DFT results

formula  space group  case  method  remark  result  expt.
Ti3Pd5  P4/mmm, #123  (001)-plane biaxial strain: +1.5%  MEAM (force field)  without LO-TO splitting  top optical phonon 268 cm-1  -
NiSnIn  Imma, #74  -  DFT-PBEsol  -  density of states within about 0.2 eV of the Fermi level 0.471 states/eV per atom; Drude plasma energy (mean over directions) 6.054 eV; resistivity times mean free path, ρλ (mean over directions) 10.99 10⁻¹⁶ Ω m²  -
TaW3Mo4  Pmmm, #47  -  HISS  -  volume 16 Å³/atom  -
MgHg2ZnTe4  P-4m2, #115  -  r2SCAN+rVV10+SOC  -  computed band gap 0.6 eV  -
SnGe2Si5  Pmm2  -2.4% biaxial strain in the (100) plane  DFT-PBEsol  -  lowest optical phonon at the zone centre (negative if imaginary) 61.73 cm⁻¹  -
PtCuS2  Pmna, #53  -  PET-OMAD-S (machine-learned potential)  -  energy of formation -0.3 eV/atom  -
Ga4Al2N4SbP  Cm, #8  (100)-plane biaxial strain: +1.5%  hybrid DFT (HSE06)  -  computed band gap 0.0 eV  -
CaS2  C2/c, #15  -  AFQMC  -  cohesive energy 4.172 eV/atom  -
SrPtTe  I41md, #109  -  DFT (r2SCAN)  -  density of states within about 0.2 eV of the Fermi level 0.173 states/eV per atom  -
BaAs  C2/m, #12  -  hybrid DFT (HSE06)  doubtful  computed band gap 0.5 eV  -
ScGaCO  R-3m, #166  -  DFT (r2SCAN)  -  energy of formation -1.6 eV/atom  -
Mg4SeTe3  R3m  -2.4% biaxial strain in the (0001) plane  DFT (r2SCAN)  without LO-TO splitting  top optical phonon 318 cm-1  -
ZnCdSSe  Cm, #8  -  HISS  -  computed band gap 2.6 eV  Cd0.5Zn0.5S0.5Se0.5 (wurtzite, P63mc): band gap = 2.43 eV (film, 300 K, optical transmission)
CdBi2PbO6  R3, #146  -  hybrid DFT (HSE06)  -  energy of formation -1.0 eV/atom  -
CaCu2Zn2  I4/mmm, #139  -  HSE12  -  computed band gap 0.0 eV  -
berndtite (SnS2)  P-3m1, #164  uniaxially strained by +1.6% along [11-20]  HSE06+D3(BJ)  -  computed smallest direct gap 2.813 eV; energy relative to the unstrained cell 2.185 meV/atom; uniaxial stress, positive in tension 1.998 GPa  unstrained SnS2 (P-3m1): smallest direct gap = 2.88 eV (optical measurement)